Computed values

Formula  Space group  System  Functional  Remark  Result  experimental value
cadmium tin oxide (CdSnO3)  P21/m  -  r2SCAN0  -  calculated largest energy gap near the Fermi level 3.465 eV; calculated electronic gap between occupied and empty levels 3.465 eV  CdSnO3 (Pnma): optical gap = 3.0 eV (at an unstated temperature)
AgBa2B2S6  C2/m  -  TM  -  atomic volume 22.5 Å³ per atom  -
Sn3Ge2S2Se8  Cm  sheet, 2 layers  HSE06+D3  doubtful  ionisation energy 6.44 eV  -
Mn-Co-Ga compound MnCoGa2  I4/mmm  substitutional cadmium on the gallium site, on 1 of 16 sublattice sites  DFT (PBEsol)  -  unit cell dimension a 3.867 Å; c 6.657 Å; ⟨dNN⟩ (dopant site, 12-fold coordination) 2.672 Å; atomic volume change ΔΩ/Ω0 1.805 %  -
Cu3Au-type Ni3Pt  -  substitutional rhenium on the platinum site, on 1 of 8 sublattice sites  PBEsol+DMFT  -  largest screened d-shell local moment in the paramagnetic phase 0.294 μ_B; largest instantaneous d-shell magnetic moment 1.057 μ_B  -
strontium hafnium oxide (SrHfO3)  Cmcm  substitutional magnesium on the strontium site (4-fold site), 25% Mg doping  DFT (LDA)  -  calculated largest energy gap near the Fermi level 3.883 eV; calculated electronic gap between occupied and empty levels 3.883 eV  undoped SrHfO3 (cubic perovskite, Pm-3m): band gap = 6.1 eV
Ruddlesden-Popper SnBa2O4  I4/mmm  substitutional yttrium on the barium site, on 1 of 10 sublattice sites  DFT (r2SCAN)  -  unit cell dimension a 4.147 Å; c 13.39 Å; ⟨dNN⟩ (dopant site, 9-fold coordination) 2.647 Å; atomic volume change ΔΩ/Ω0 0.004 %  -
Ta-Ni-Al compound Ta2NiAl3  R-3m  substitutional silicon on the aluminum site, on 1 of 12 sublattice sites  DFT (r2SCAN)  -  substitution energy -0.40 eV  -
Ga3In4As3Sb4  P1  substitutional phosphorus on the arsenic site (next to 4 In), on 1 of 6 sublattice sites  DFT (LDA)  doubtful: the k-points may have missed a band edge, or a crossing of bands  calculated electronic gap between occupied and empty levels 0.094 eV  -
Nb2Ru3In  P4/mmm  neutral Nb-on-In antisite, 24-atom cell  DFT (r2SCAN)  -  density of electronic states g(E) within roughly 0.4 eV on either side of the Fermi level 1.005 states/eV per atom  -
Co-Ni-Al compound Co5NiAl6  P2/m  -  hybrid DFT (HSE06)  -  density of electronic states g(E) within roughly 0.4 eV on either side of the Fermi level 0.287 states/eV per atom  -
Be3ZnTeS3  R3m  -  PET-MAD-S 1.6 (machine-learned potential)  -  B0 78 GPa  -
La2AsTe  R-3m  (11-20) facet, 11.0 Å thick  hybrid DFT (HSE06)  -  calculated bandgap energy 0.00 eV  -
tantalum tungsten silicide (TaWSi)  Pnma  neutral tantalum antisite on the silicon site, 24-atom supercell  r2SCAN+SOC  -  density of electronic states g(E) within roughly 0.4 eV on either side of the Fermi level 0.513 states/eV per atom  -
cadmium mercury selenide (Cd5HgSe6)  Cm  -  hybrid DFT (HSE06)  -  calculated largest energy gap near the Fermi level 1.200 eV; calculated electronic gap between occupied and empty levels 1.200 eV  -
Na5HCl4  I4/mmm  (100) facet, 3.9 Å thick  hybrid DFT (HSE06)  -  film thickness measured between the outermost atomic centers 2.644 Å; shortest nearest-neighbor distance 2.282 Å  -
BiHf4AsP2  P-6m2  (11-20) facet, 7.5 Å thick  hybrid DFT (HSE06)  -  work function 4.05 eV  -
Cu-Ti compound Cu8Ti3  C2/m  -  PET-OMat-S (machine-learned potential)  -  atomic volume 13.1 Å³ per atom  -
Ca-Zn-Ga compound CaZnGa3  I-4m2  (100) facet, 4.2 Å thick  DFT (LDA)  doubtful  density of electronic states g(E) within roughly 0.2 eV on either side of the Fermi level 0.449 states/eV per atom  -
potassium lead tin selenide (K2PbSn2Se4)  C2/m  -  DFT (PBEsol)  -  atomic volume 30.2 Å³ per atom  -
barium strontium palladium phosphide (BaSrPd2P2)  P-3m1  -  HISS  -  density of electronic states g(E) within roughly 0.2 eV on either side of the Fermi level 0.227 states/eV per atom  -
PbSnSSe  R-3m  (10-10) surface, 4.8 Å film  hybrid DFT (HSE06)  doubtful: a label or description may not fit the structure that was computed  E_vac − E_CBM 3.98 eV  -
Co8Al  I4/mmm  (101) surface, 9.4 Å film  hybrid DFT (HSE06)  doubtful: it includes the strain energy of another functional's geometry  γ_surf 1.98 J m⁻²  -
copper fluoride (CuF3)  C2/m  isolated sheet, 1L  HSE06+D3  -  cleaving energy 0.16 J m⁻²  -
strontium magnesium tin silicide (SrMg2SnSi)  I4mm  substitutional gallium on the tin site, on 1 of 5 sublattice sites  hybrid DFT (HSE06)  -  substitution energy 0.15 eV  -
strontium titanium oxide (Sr4Ti4O11)  Pmm2  -  DFT (PBEsol)  -  density of electronic states g(E) within roughly 0.4 eV on either side of the Fermi level 0.285 states/eV per atom; near-EF spin polarization 7.47 %; highest spin moment of any atom 0.174 μ_B  -
AlGeTe3  P-31m  -  HSE06+D3  doubtful  electron effective mass 0.41 m₀  -
magnesium copper arsenide (MgCuAs)  P63mc  (11-20) facet, 6.1 Å thick  mTASK  -  E_vac − E_CBM 3.28 eV  -
Y-Au-Bi compound YAuBi2  P4/mmm  neutral yttrium antisite on the bismuth site, 32-atom supercell  vdW-DF3-opt1  -  density of electronic states g(E) within roughly 0.4 eV on either side of the Fermi level 0.452 states/eV per atom  -
GaAlSe3  C2/m  sheet, 2 layers  r2SCAN+D4  -  E_vac − E_CBM 4.32 eV  -
nickel platinum oxide (NiPtO3)  R-3  (11-20) facet, 7.7 Å thick  HISS  not the ground state  net magnetic moment μ 0.27 μ_B/atom  -
Ca2CoMoO6  I4/m  -  DFT (PBEsol)  -  density of electronic states g(E) within roughly 0.4 eV on either side of the Fermi level 0.377 states/eV per atom; highest spin moment of any atom 2.549 μ_B  -